We ran r2SCAN meta-GGA on the ordered In₀.₂Ga₀.₄Al₀.₄As(010) surface [Cm] (thickness t = 6.2 Å) and found that its electron affinity (EA) is 4.74 eV. When a 2D slab of 3R-MoSSe (1 monolayer) is calculated with DFT (PBE) (remark: doubtful), the electron affinity (EA) is 3.59 eV. When the SnGe₂Se₂Te(11-20) surface [P3m1] (thickness t = 4.2 Å) is calculated with r2SCAN meta-GGA, the computed Eg is 1.23 eV. We ran DFT (PBE) on the (11-20) surface of Mg2PBr [R3m] (8.5 Å film) and found that its computed smallest direct gap is 1.258 eV. When the tetragonal double perovskite Sr₂GaSbO₆(100) surface (thickness t = 8.3 Å) is calculated with WC, the IP is 5.79 eV. We ran DFT (PBEsol) on MnP-type palladium monosilicide [Pnma] and found that its DOS within ~0.4 eV of EF is 0.262 states/eV per atom. We ran PET-MAD-S 1.6 (machine-learned potential) on the Ga₂S₂Se(100) surface [Imm2] (thickness t = 5.6 Å) and found that its surface energy per unit area is 0.47 J m-2. When a (001) slab of nickel monosilicide (≈11 Å thick, Si → Ge substitution at the outermost Si sites) is calculated with DFT (PBE), the ⟨dNN⟩ is 2.294 angstrom, the thickness d from the bottommost to the topmost atom is 10.51 angstrom and the substituent–host NN distance in the slab is 2.395 angstrom. We ran DFT-LDA on a 2D slab of HfSnSe₄ [P2/m] (number of layers: 2) and found that its WF is 6.01 eV. We ran DFT (PBE) on Si2CGe [P3m1] and found that its DOS within ~0.4 eV of EF is 0.223 states/eV per atom. When ordered Cd₀.₅Zn₀.₅O [R3m] is calculated with DFT (PBEsol), the volume per atom is 13.8 A^3/atom. When the In₄NPAs₂(010) surface [Cm] (thickness t = 4.1 Å) is calculated with DFT (PBE), the IP is 5.37 eV. When a Nb(W) center in WReO₆ [P4/mmm] (on 1 of 4 sublattice sites) is calculated with r2SCAN meta-GGA (remark: doubtful), the DOS within ~0.4 eV of EF is 0.154 states/eV per atom. We ran DFT (PBEsol) on the PbSi₅(11-20) surface [P3m1] (thickness t = 6.0 Å) and found that its WF is 4.72 eV. We ran HSE06 hybrid DFT on Te substituting for Se (1-fold site) in AgP2BiSe6 [R-3] (1 in 24) and found that its computed largest energy gap near the Fermi level is 1.940 eV and its computed HOMO-LUMO gap is 1.940 eV. In experiments on undoped AgP2BiSe6 (R-3), the band gap is 1.44 eV (single crystal, optical transmission). When the (11-20) surface of ScAlN2 [P3m1] (5.0 Å film) is calculated with DFT (PBEsol), the IP is 4.36 eV. When a sheet of SnMgTiTe4 [R3m] (2 layers) is calculated with r2SCAN meta-GGA (remark: doubtful), the WF is 5.11 eV. When fluorite MgF2 [Fm-3m] is calculated with DFT (PBE), the highest Γ-point phonon frequency of the simulation cell is 453.2 cm⁻¹. We ran DFT (PBE) on the germanium-I(111) surface (hydrogen-terminated film, 16.4 Å thick) and found that its electron affinity (EA) is 3.86 eV. We ran BLYP on the face-centered cubic elemental rhodium(311) surface (thickness t = 4.6 Å) and found that its DOS within ~0.2 eV of EF is 2.301 states/eV per atom. We ran MACE-MPA-0 (machine-learned potential) on ordered Cd₀.₇₅Zn₀.₂₅O [Pmmm] and found that its volume per atom is 12.8 A^3/atom. When a neutral Cl vacancy (6-fold site) in Suzuki-type Li6MgCl8 [Fm-3m] (30-atom cell, from the pure elements) is calculated with MACE-MPA-0+D3(BJ) (machine-learned potential), the energy of formation is 3.69 eV. When a neutral V(Al) center (site 3 of 3) in ZrGa2-type TiAl₂ (Ti-rich environment, 36 atoms per supercell) is calculated with DFT (PBE), the energy of formation is 1.76 eV. When the zincblende magnesium telluride(110) surface (thickness t = 11.5 Å) is calculated with HSE06 hybrid DFT, the computed Eg is 3.24 eV. In the lab, bulk MgTe (zincblende, F-43m) shows a band gap of 3.4 eV (direct, low temperature). When the (010) surface of TiNbAl4 [Amm2] (3.9 Å film) is calculated with DFT (PBEsol), the WF is 4.18 eV. We ran LDA (VWN) on rock-salt zirconium(III) nitride [Fm-3m] and found that its DOS within ~0.2 eV of EF is 0.330 states/eV per atom and its mean Fermi speed is 10.28 10⁵ m/s. When CoCu₂ [I4/mmm] is calculated with WC, the computed Eg is 0.00 eV. We ran DFT (PBE) on Ni3Te2 [P21/m] and found that its DOS within ~0.2 eV of EF is 0.886 states/eV per atom. We ran PBE+D3(BJ) on a N(O) center (next to 2 Ge and 1 Si) in ordered Ge₀.₅Si₀.₅O₂ [Cmmm] (on 1 of 16 sublattice sites) and found that its total magnetic moment per cell is 1 Bohr magnetons and its largest on-site spin moment is 0.533 Bohr magnetons. When RuRh [R-3m] is calculated with DFT (PBEsol), the volume per atom is 13.4 A^3/atom. When a neutral V(Sc) center in cubic perovskite ScRh₃B (40-atom host supercell) is calculated with rSCAN, the DOS within ~0.4 eV of EF is 0.636 states/eV per atom. When ZrSn₂S₆ [C2/m] is calculated with PBE+D3(BJ), the volume per atom is 22.5 A^3/atom.